compound & symmetry & system & method & remark & result & experiment \\
\hline
cubic ZrBaO₃ & - & P atom occupying an O lattice site, 4.17% P substitution & PBEsol & - & a-axis length 4.218 Å; average nearest-neighbor distance at the 2-coordinate dopant site 2.429 Å; per-atom volume change ΔV/V0 2.661 % & - \\
(001)-oriented AuNi surface & P4/nmm, tetragonal & 20.8 Å slab & r2SCAN+rVV10 & - & total magnetic moment per atom 0.36 μ_B/atom & - \\
AlInSe₃ & R3m, rhombohedral & nanosheet, 1L & LDA & doubtful & electron affinity χ 5.28 eV & - \\
Sb₂SeTe₂ & - & nanosheet & LDA & - & IP 5.38 eV & - \\
(110)-oriented Au₂Pd₂V surface & I4/mmm, tetragonal & 5.9 Å slab & MS-B86bl & - & work function φ 4.76 eV & - \\
(100)-oriented InBiSe₃ surface & Pnma, orthorhombic & 9.8 Å slab & HSE06 & - & calculated band gap 1.43 eV & InBiSe3 (alloy, R-3m): band gap = 0.85 eV (film, optical) \\
ZrHfC & P3m1, trigonal & - & SevenNet-l3i5 (machine-learned potential) & - & elastic constant C44 32.38 GPa; Poisson's ratio (Voigt–Reuss–Hill average) 0.306; polycrystalline longitudinal sound velocity 4.572 km/s; polycrystalline shear wave velocity 2.415 km/s; θD from the mean sound velocity 310.4 K & - \\
RuCoNiAl3 & P4mm & Pb substituting for Al (next to 6 Al, 4 Co and 4 Ni), 1 in 12 & PBEsol & - & electronic DOS in a window of about ±0.4 eV centered on the Fermi energy 0.479 states/eV per atom; spin polarization P close to the Fermi level 1.35 %; total spin magnetic moment of the cell 0.616 μB; largest local spin magnetic moment μ_spin 0.203 μB & - \\
Ga₂CuPtCa & P4/nmm, tetragonal & - & r2SCAN & - & mean atomic volume 18.3 A^3/atom & - \\
HfBaAs₂ & P6₃/mmc, hexagonal & - & HSE06 & - & electronic DOS in a window of about ±0.2 eV centered on the Fermi energy 0.105 states/eV per atom & - \\
CaAgSb & Pnma & (010) surface, 4.6 Å film & PBEsol & - & calculated band gap 0.52 eV & - \\
TaW3Se5Te3 & P3m1 & Cl substituting for Se (site 1 of 5), 1 in 15 & HSE06 & - & electronic DOS in a window of about ±0.4 eV centered on the Fermi energy 0.274 states/eV per atom & - \\